ScV₄C₅ [R-3m] by DFT-PBEsol → formation enthalpy -0.52 eV/atom
KW2O6 [P4/mmm] by DFT-r2SCAN → formation enthalpy -2.34 eV/atom
Ce₃ThN₄Te₂ [P4mm] by DFT-r2SCAN → formation enthalpy -1.86 eV/atom
(NF₃)(BrF₅) [Cm] by r²SCAN+D4 → formation enthalpy -0.82 eV/atom
SbAsO₄ [Pnma] by DFT-r2SCAN → formation enthalpy -1.35 eV/atom
Mg₂ScO₂N [I4/mmm] by DFT-r2SCAN → formation enthalpy -2.65 eV/atom
Sr2GaPb [Amm2] by DFT-r2SCAN → formation enthalpy -0.62 eV/atom
Li3CuSn [R3m] by r²SCAN+rVV10 → formation enthalpy -0.29 eV/atom
Ba₂TiSnO₆ [Fm-3m] by r²SCANh → formation enthalpy -2.95 eV/atom
NaAuSe [Cmme] by r²SCAN+rVV10 → formation enthalpy -0.66 eV/atom
HfNCl [Pmmn] by PBE+D3 → formation enthalpy -1.90 eV/atom
scheelite-type KReO₄ by DFT-r2SCAN → formation enthalpy -2.05 eV/atom [experimental value: formation enthalpy = -264.02 kcal/mol (298 K)]
Ga3TaSi2N4 [P-6m2] by r²SCAN+rVV10 → formation enthalpy -0.80 eV/atom
half-Heusler TiCoAs [F-43m] by DFT-r2SCAN → formation enthalpy -0.86 eV/atom
Zr₂HCl₄ [Pm] by optB86b-vdW → formation enthalpy -1.61 eV/atom
K₃Ag₃As₂ [R-3m] by r²SCAN+rVV10 → formation enthalpy -0.42 eV/atom
Na₂NiO₃ [C2/m] by r²SCAN+U → formation enthalpy -1.31 eV/atom
LuMnC₂ [Pnma] by DFT-r2SCAN → formation enthalpy -0.18 eV/atom
cubic Laves phase ZrW₂ by DFT-r2SCAN → formation enthalpy -0.14 eV/atom
Y₃Ni₂Rh₂Pb₁₃ [P4₂32] by DFT-r2SCAN → formation enthalpy -0.23 eV/atom
Rb₃BaHTe₂ [I4mm] by DFT-r2SCAN → formation enthalpy -1.18 eV/atom
CeThRh₂Sb₂ [P-4m2] by DFT-r2SCAN → formation enthalpy -1.11 eV/atom
Zr₄RhCu [P4/nbm] by DFT-r2SCAN → formation enthalpy -0.38 eV/atom
LiSrBi₂Br [P4/nmm] by r²SCAN+rVV10 → formation enthalpy -1.09 eV/atom
WCrCo₂B₂ [Pmn2₁] by DFT-PBEsol → formation enthalpy -0.44 eV/atom
LiInAlP2 [R-3m] by DFT-r2SCAN → formation enthalpy -0.57 eV/atom
CsPb2S2F [Cm] by DFT-r2SCAN → formation enthalpy -1.37 eV/atom
ThCu₂Si₂ [I4/mmm] by DFT-PBEsol → formation enthalpy -0.62 eV/atom
SrGeTeS [P2₁/m] by DFT-r2SCAN → formation enthalpy -1.20 eV/atom
Ta2NbPd2 [I4/mmm] by DFT-r2SCAN → formation enthalpy -0.30 eV/atom
CsCl-type YbPd by r²SCAN+rVV10 → formation enthalpy -0.83 eV/atom [experimental value: formation enthalpy = -132 kJ/mol (Knudsen effusion mass loss and mass spectrometry)]
LaMgZn [P-62m] by DFT-r2SCAN → formation enthalpy -0.28 eV/atom